DFT results

According to HSE06, SrBeP4O12 (space group #5) has a calculated band gap of 6.54 eV.
At the HSE06+D3 level, Bi2O2Se (space group #139) shows a volume of 17.6 Å³ per atom. When Bi2O2Se (I4/mmm) is measured, the volume is 18.49 Å³/atom (diffraction).
According to HSE06, TlHgF3 (space group Pnma) has a calculated least direct gap of 2.66 eV.
At the PBE level, TaO(PO4) (space group #129) shows a density of 5.63 g/cm³, an energy above competing phases of 47 meV/atom and a cohesive energy of 6.44 eV/atom.
At the r²SCAN+rVV10 level, CuAl2Cl8 (space group P21/c) shows a formation energy of -1.54 eV per atom.
According to PBEsol, Ba2Ce2Th3O11 (space group #166) has a PBEsol gap of the bands other than f, at the valence in the Hubbard-I limit of 2.8 eV.
According to PBE, SmRh2Si2 (space group #139) has a density of 8.12 g/cm³, an energy above competing phases of -85 meV/atom and a states at Fermi level of 0.49 per eV per atom.
At the r2SCAN level, NH4FeS2 (space group C2/c) shows a largest atomic moment of 3.27 μB, a magnetisation of 0.00 T and a lead of parallel spins over the best other order of -567 meV per magnetic atom.
At the r²SCAN+U level, K2NiPdF6 (space group #225) shows a density of 4.19 g/cm³.
At the r²SCAN+U level, RaVO3 (space group #194) shows a volume of 14.5 Å³ per atom.
According to r2SCAN, LiTiVO4 (space group #74) (element: Li) has a mean binding energy of Li in the voids of 1.64 eV per atom, a mean voltage on filling with Li of 1.64 V, a swelling on filling with Li of -0.8 %, a Li atoms taken up per formula unit of 1 and an energy above rivals once filled with Li of 9 meV per atom.
At the HSE06+D3 level, matlockite-type CaHBr shows a volume of 18.3 Å³ per atom. When it is measured, the volume is 19.62 Å³/atom (diffraction).
According to r2SCAN, SrLa2O3(O2) (space group #194) has a density of 5.67 g/cm³, an energy above competing phases of 111 meV/atom and a cohesive energy of 5.97 eV/atom.
At the HSE06 level, NaLiTiO3 (space group #5) shows a volume of 10.1 Å³ per atom.
According to r2SCAN, TiMnP (space group #62) has a shear modulus of 123 GPa and a Young's modulus of 295 GPa.
According to r2SCAN, Th6MgZnC2 (space group #225) has a volume of 26.3 Å³ per atom.
At the r²SCAN+U level, Li4Fe3AlO8 (space group #166) shows a density of 4.10 g/cm³.
At the r2SCAN level, Th2URe2 (space group P4/mbm) shows a formation energy of 0.15 eV per atom.
According to r²SCAN+rVV10, PdPb2 (space group #140) has a net magnetic moment of 0.00 μB per atom.
According to r2SCAN, NbO2F (space group #156) has a bulk modulus of 87 GPa. As measured, NbO2F (alloy, Pm-3m) has a bulk modulus of 24.8 GPa (synchrotron X-ray diffraction in a diamond anvil cell).
At the HSE06 level, Li4MgSe3 (space group #44) shows a calculated least direct gap of 4.07 eV, a density of 2.93 g/cm³ and an energy above competing phases of 20 meV/atom.
At the r2SCAN level, CaGdReO6 (space group #21) shows a largest atomic moment of 6.82 μB, a magnetisation of 0.00 T and a lead of parallel spins over the best other order of -4 meV per magnetic atom.
According to r2SCAN, La2ScNbO7 (space group #74) has a density of 5.77 g/cm³, an energy above competing phases of 17 meV/atom and a cohesive energy of 7.07 eV/atom.
According to PBE, TmNi4B (space group #191) has a density of 9.36 g/cm³, an energy above competing phases of -32 meV/atom and a states at Fermi level of 0.41 per eV per atom.